HSE06 gives LiCd2GaSe3S in Cm (Cm configuration, 67% heteroatomic pairs) a mean atomic volume of 25.4 Å3/atom. Experiment gives unstrained ZnSe (P63mc) a volume of 22.39 Å³/atom (diffraction). Stillinger-Weber (force field) predicts that wurtzite ZnSe in P63mc (-3% uniaxial strain along [11-20]) has a mean atomic volume of 22.5 Å3/atom. r²SCAN+D3(BJ) gives Ta2WS2Se4 in P3m1 a mean atomic volume of 21.3 Å3/atom. optB86b-vdW gives Pd2MnGa in Fm-3m (at a pressure of 5 GPa) a mean atomic volume of 14.0 Å3/atom. r2SCAN gives ScIn3AlN5 in Imm2 (biaxial ε∥ = +1%, (001) plane) a mean atomic volume of 14.3 Å3/atom. r2SCAN predicts that Ba2Mg4CoPt in Pm has a mean atomic volume of 27.3 Å3/atom. MACE-MPA-0 (machine-learned potential) gives PbZn3S3Te in R3m a mean atomic volume of 24.5 Å3/atom. PET-OMAD-S (machine-learned potential) predicts that Ga5Sb2AsSe3 in Pmm2 has a mean atomic volume of 26.5 Å3/atom. r²SCAN+D3(BJ) predicts that SbAsTe3 in C2/m has a mean atomic volume of 30.7 Å3/atom. r2SCAN gives PbSiAs2 in I-42d a mean atomic volume of 25.2 Å3/atom. As measured, ZnS (P63mc) has a volume of 19.81 Å³/atom (diffraction). PET-OMat-S+D3(BJ) (machine-learned potential) predicts that hexagonal ZnS has a mean atomic volume of 19.5 Å3/atom. r2SCAN predicts that Ba2Mg2AsSbF2 in P4mm has a mean atomic volume of 24.9 Å3/atom. r2SCAN gives Tl2VSCl5 in I4mm a mean atomic volume of 25.4 Å3/atom. CAM-B3LYP+SOC gives CdHg3Zn4Se8 in P3m1 a mean atomic volume of 26.2 Å3/atom. r²SCAN+D3(BJ) predicts that W3TaS2Se4Te2 in P3m1 has a mean atomic volume of 21.3 Å3/atom. PBEsol gives Mg2Be2Zn3S7 in Cm a mean atomic volume of 18.5 Å3/atom.